Sr4As3 (Pbam): calculated and measured properties

Volume
- calculated, r²SCAN+rVV10: 30.34 Å³/atom
- measured: 30.46 Å³/atom (diffraction)